Calculated properties

r²SCAN+D3(BJ)-ATM run on (100)-oriented ScAsS surface in #129, 10.9-Å-thick slab finished: electron affinity = 4.37 eV
LDA run on Sb2Se3, nanosheet finished: electron affinity = 4.69 eV
r²SCAN+D3(BJ) run on Mo4S5Se2Te in #6, nanosheet, N = 3 layers (remark: doubtful) finished: electron affinity = 3.87 eV
r2SCAN run on (110)-oriented Sn3CdSe4 surface in #123, 8.8-Å-thick slab finished: electron affinity = 3.99 eV
PBEsol run on (010)-oriented Hg3Cd2S3Se2 surface in #44, 6.3-Å-thick slab finished: electron affinity = 4.53 eV
HISS run on Sr2InNbO6 in P21/c, (010) surface, 8.6 Å film finished: electron affinity = 2.62 eV
HSE06@PBE run on BiSeI in Pnma, (010) surface, 6.3 Å film finished: electron affinity = 3.94 eV; vs lab value: BiSeI (Pnma): electron affinity = 4.1 eV (film, UPS ionisation energy minus the measured optical gap)
PBEsol run on (010)-oriented BiCuO2 surface in #12, 5.4-Å-thick slab finished: electron affinity = 3.50 eV
mBEEF run on (11-20)-oriented AlGa3P3Sb surface in #160, 4.0-Å-thick slab finished: electron affinity = 3.75 eV
HSEsol run on (100)-oriented Bi2MgBa2 surface in #36, 9.9-Å-thick slab finished: electron affinity = 2.90 eV
LDA run on (11-20)-oriented ScYCSe surface in #160, 8.9-Å-thick slab finished: electron affinity = 3.61 eV
HISS+SOC run on ZrS2, (001) thin film, thickness ≈ 13 Å, O substituted for the outermost S finished: electron affinity = 4.40 eV